Simulation summary

Experiment gives EuTe (Fm-3m) a volume of 35.68 Å³/atom (diffraction). With DFT (PBEsol), we obtain for EuTe (Fm-3m, #225) a V/N of 32.3 Å³/atom.
Calculations on LiTb4CrO8 (Cmmm, #65) with PBE+U yield a unit cell dimension a of 5.285 Å, a unit-cell parameter b of 11.93 Å and a c-axis length of 5.266 Å.
Calculations on GeSSe (P3m1, #156) with rVV10 (remark: without LO-TO splitting) yield a highest phonon wavenumber at q = 0 (without LO–TO splitting) of 319 cm^-1.
Calculations on rutile-type VF2 (+0.5% (001) biaxial strain) with DFT (PBE) (remark: without LO-TO splitting) yield a highest phonon wavenumber at q = 0 (without LO–TO splitting) of 449 cm^-1.
Calculations on SnWO5 (I4mm, #107) with DFT (PBE) (remark: doubtful: it includes the strain energy of another functional's geometry) yield a formation energy from the elements of -1.63 eV/atom.
With DFT (PBEsol), we obtain for ordered Hf0.5Ti0.5Si (P21/m, #11) (+2.4% (001) biaxial strain) a density of states within about 0.2 eV of the Fermi energy of 0.286 states/eV per atom, an energy difference ΔE with respect to the unstrained lattice of 15.44 meV per atom and a mean in-plane stress (negative in compression) of 6.462 GPa.
In the lab, LuN (Fm-3m) shows a volume of 13.53 Å³/atom (diffraction). Calculations on LuN (Fm-3m, #225) with PET-OMat-S (machine-learned potential) yield a V/N of 13.4 Å³/atom.
With PET-OMAD-S (machine-learned potential), we obtain for InBPAs (P3m1, #156) a frequency of the lowest Γ-point optical mode (negative values denote imaginary frequencies) of -25.29 cm^-1.
With DFT (PBEsol), we obtain for V2STe2 (P-6m2) (spins alternating (0001) planes) a V/N of 21.3 Å³/atom.
With PBE+rVV10L, we obtain for La2PtO4 (I4/mmm) (at 2 GPa) (remark: doubtful) a density of states within about 0.2 eV of the Fermi energy of 0.294 states/eV per atom.
Calculations on AgAlS2 (P3m1, #156) (+2% [1-100] uniaxial strain) with DFT (r2SCAN) (remark: doubtful) yield a CBM effective mass of 0.22 mₑ.
As measured, CaO (Fm-3m) has a volume of 13.91 Å³/atom (diffraction). With PW91, we obtain for rock-salt CaO (Fm-3m, #225) a V/N of 14.1 Å³/atom.
With rev-vdW-DF2, we obtain for SnBr4 (P21/c, #14) (at 6 GPa) a calculated band gap of 1.68 eV.
Calculations on Ag3In (P-3m1, #164) (+2.4% biaxial (0001) strain at constant perpendicular cell length) with DFT (r2SCAN) yield a ⟨dNN⟩ of 2.939 Å, a shortest bond length from In to its first coordination sphere of 3.053 Å and a longest In bond length in the first coordination shell of 3.100 Å.
Calculations on Pt2Mo-type VNi2 (Immm, #71) (-1% [010] uniaxial strain) with MEAM (force field) (remark: doubtful: it relaxed to a cell whose proportions differ from the given one's by over 8%) yield an energy difference ΔE with respect to the unstrained lattice of 1.766 meV per atom and a uniaxial stress (tension positive) of -4.608 GPa.
With DFT (r2SCAN), we obtain for ordered Sn0.125Si0.875 (P3m1, #156) (+1.2% [0001] uniaxial strain) a V/N of 21.9 Å³/atom.
Calculations on NaTaO3 (R-3, #148) with DFT (PBE) yield a CBM effective mass of 1.99 mₑ.
Calculations on Nb5C2N3 (R-3m) (+3% biaxial strain in the (10-10) plane) with DFT (r2SCAN) yield a calculated band gap of 0.00 eV.
With PW91, we obtain for a nanosheet of Mg2SnSe6Te (remark: doubtful) a valence band maximum below the vacuum level of 5.76 eV.
With MACE-MPA-0 (machine-learned potential), we obtain for TaCoAl (Cmmm) a frequency of the lowest Γ-point optical mode (negative values denote imaginary frequencies) of 84.93 cm^-1.
Calculations on TiAsCl (P3m1, #156) (+0.5% (0001) biaxial strain) with GW (G₀W₀@PBEsol) yield a calculated band gap of 0.80 eV.
With DFT (PBEsol), we obtain for AuCuSb (Pmm2, #25) (-1% (001) biaxial strain) a V/N of 18.2 Å³/atom.
In experiments on unstrained GaN (2H, P63mc), the band gap is 3.39 eV (300 K). With GW (G₀W₀@PBE), we obtain for wurtzite GaN (P63mc, #186) (+1.5% (11-20) biaxial strain) a calculated band gap of 2.43 eV.
With DFT (PBE), we obtain for LiNa2SbI6 (P4/m, #83) a unit cell dimension a of 8.254 Å, a c-axis length of 5.860 Å, a density ρ of 3.894 g/cm^3 and a ⟨dNN⟩ of 3.089 Å.
When HgSe (F-43m) is measured, the volume is 28.07 Å³/atom (diffraction). Calculations on wurtzite HgSe with MACE-MPA-0+D3(BJ) (machine-learned potential) yield a V/N of 29.7 Å³/atom.
When Ag (fcc, Fm-3m) is measured, the shear modulus is 30.3 GPa, the Young's modulus is 82.7 GPa and the Poisson's ratio is 0.367. Calculations on hcp Ag (P63/mmc) with AM05 yield a density of states within about 0.2 eV of the Fermi energy of 0.287 states/eV per atom, an average Fermi velocity of 13.03 10⁵ m/s, a G_VRH of 35.49 GPa, a Young's modulus (Voigt–Reuss–Hill average) of 96.35 GPa, a structural energy difference ΔE relative to the fcc phase of 4.08 meV per atom and a ν_VRH of 0.357.
Calculations on fluorite-type VH2 with DFT (PBE) yield a bulk modulus K of 176 GPa.
Calculations on Ag6SnSb (Pmm2, #25) (+3% biaxial (001) strain at constant perpendicular cell length) with DFT (PBEsol) (remark: doubtful) yield an energy difference ΔE with respect to the unstrained lattice of 20.54 meV per atom.
With SevenNet-0+D3(BJ) (machine-learned potential), we obtain for Ti4N4SO (Cm, #8) a V/N of 15.9 Å³/atom.
Calculations on SrCeCuO4 (I4mm, #107) with SevenNet-0 (machine-learned potential) yield a V/N of 13.2 Å³/atom.
Calculations on ordered Mg0.5Cd0.25Zn0.25O (P3m1, #156) (+3.6% (11-20) biaxial strain) with GW (G₀W₀@PBE) yield a calculated band gap of 1.49 eV.
Calculations on ordered Ga0.5In0.5P0.5Sb0.5 (R3m, #160) with DFT (PBE) (remark: doubtful: so small a gap may close between the k-points) yield a calculated band gap of 0.03 eV.